First-principles data

[r²SCAN] Nd2Co3Al9 (space group Cmcm) (remark: 4f moments left out): magnetic moment = 0.00 Bohr magnetons per atom
[derived from HSE06, and from the study of a defect (r2SCAN, against HSE06's band edges)] monoclinic Dy2O3, hydrogen interstitial defect (remark: 4f levels left out): defect formation energy of hydrogen in the +1 charge state at the hydrogen donor transition level = 1.74 eV
[HSE06] Li2ZnSnS4 (space group I-4): calculated direct band gap = 3.33 eV; vs measured: Li2ZnSnS4 (Pc): band gap 2.87 eV (powder, diffuse reflectance)
[PBEsol] Zn15Sn16BSb32 (space group P-4): volume per atom = 30.7 A^3/atom
[r²SCAN] Ba13Nb14O42 (space group P-1): volume per atom = 13.8 A^3/atom
[r²SCAN] YGe3 (space group Cmcm), (131) facet (remark: on (131), next to Ge and Y): H2 dissociation barrier relative to the adsorbed molecule at the r2SCAN level = 0.64 eV, kinetic barrier to dissociative adsorption of H2 gas with the r2SCAN meta-GGA = 0.425 eV, E_FS(H2 dissociation, adjacent fragments, r²SCAN) = 0.02 eV, r2SCAN transition-state energy for H2 dissociation = 0.43 eV
[r²SCAN] marcasite-type NiSe2 (space group Pnnm): G = 49 GPa, modulus of elasticity = 122 GPa
[r²SCAN] SrP3 (space group C2/m): calculated density = 3.35 g/cm3, E_hull (compound itself excluded from the hull) = -34 meV atom⁻¹, atomization energy per atom = 3.78 eV per atom
[r²SCAN] CaTiF5 (space group C2/c), (10-2) facet: surface energy = 0.59 J/m^2
[r2SCAN+U+rVV10] CuMn2O5 (space group C2/c), (10-1) surface, another cut (remark: may be polar): surface energy = 1.37 J/m^2
[r2SCAN+rVV10] TlTb5Te4 (space group I4/m), interstitial Fe (remark: 4f moments left out): E_b of one added Fe atom = -1.80 eV, ΔV on adding one Fe atom = 10.9 Å^3, M_tot(host cell + one Fe atom) − M_tot(host cell) = 1.77 Bohr magnetons
[an optimally tuned hybrid (PBE-based)] MgBeTe2 (space group I-42d): tuned SR EXX fraction = 40.3 %, Wannier spread Ω of the orbital used for tuning = 2.99 Å²
[r2SCAN+rVV10] RbAuSnSe3 (space group C2/m): calculated density = 5.51 g/cm3, E_hull (compound itself excluded from the hull) = 42 meV atom⁻¹, atomization energy per atom = 3.32 eV per atom
[r2SCAN+U+rVV10] Na3CuF6 (space group R-3) (remark: the magnetic order is undecided): magnetic moment = 0.00 Bohr magnetons per atom
[r²SCAN] Zr4CN (space group I41md): B_0 = 171 GPa
[HSE06, as a correction to r2SCAN+rVV10] Sn2As2Te5 (space group P-3m1), (0001) facet: HSE06 ionization potential of the most stable surface = 4.62 eV, HSE06 electron affinity = 4.33 eV
[r2SCAN+rVV10] Tb10In3Sb3 (space group P-62m): enthalpy of formation = -0.85 eV per atom
[a calculation of effective masses (r2SCAN on HSE06's structure, without spin-orbit coupling)] Cu7PS6 (space group P2_13): separation ΔE between the top valence band and the next lower band at the hole band edge = 0.00 eV
[r²SCAN] Ti5Ru6Al (space group Immm): volume per atom = 14.2 A^3/atom
[r2SCAN+rVV10] RhSiS3 (space group R-3): magnetic moment = 0.00 Bohr magnetons per atom
[HSE06 with spin-orbit coupling where it matters, averaged at 300 K, over all directions] Ag2MgSiS4 (space group Pc), carriers: holes: HSE06 mean hole effective mass m_h* = 1.52 mₑ
[optB86b-vdW] BaZnAl (space group Cmcm): magnetic moment = 0.00 Bohr magnetons per atom
[PBEsol] Cu3Nb2O8 (space group P-1): site magnetic moment (max.) = 0.53 Bohr magnetons, magnetisation μ_0M = 0.00 T, FM stabilisation energy against the most favourable competing order = -26 meV per magnetic atom; vs measured: ordered moment 0.69 μB (triclinic, polar helicoidal magnetic phase, powder, for Cu, 1.6 K)
[r²SCAN] Na3Zn2SbO6 (space group C2/m): magnetic moment = 0.00 Bohr magnetons per atom
[r²SCAN] PtSiSb (space group Pbca): formation energy E_f of the most favorable swap defect between two different elements = 0.82 eV
[r2SCAN+rVV10] BaIrZn3 (space group Imma), (100) facet: electron work function = 3.40 eV
[r²SCAN] Li2TeS3 (space group P2_1/c), (012) facet: surface energy = 0.22 J/m^2
[r2SCAN+rVV10] NdDy3 (space group P63/mmc), (0001) surface: electron work function = 3.58 eV
[r2SCAN+U] Ag2NiMnO4 (space group P2/c): enthalpy of formation = -1.17 eV per atom
[evGW0 from r2SCAN] BeTe (space group F-43m): evGW0 direct band gap = 5.17 eV; vs measured: smallest direct gap 4.1 eV (zinc blende, 300 K, optical reflection)
[HSE06] monoclinic Cu2SiS3: calculated energy gap = 2.52 eV; vs measured: band gap 2.56 eV (powder)
[DD-RSH-CAM with spin-orbit coupling] Ca3PdP2 (space group Pnma): calculated energy gap = 0.73 eV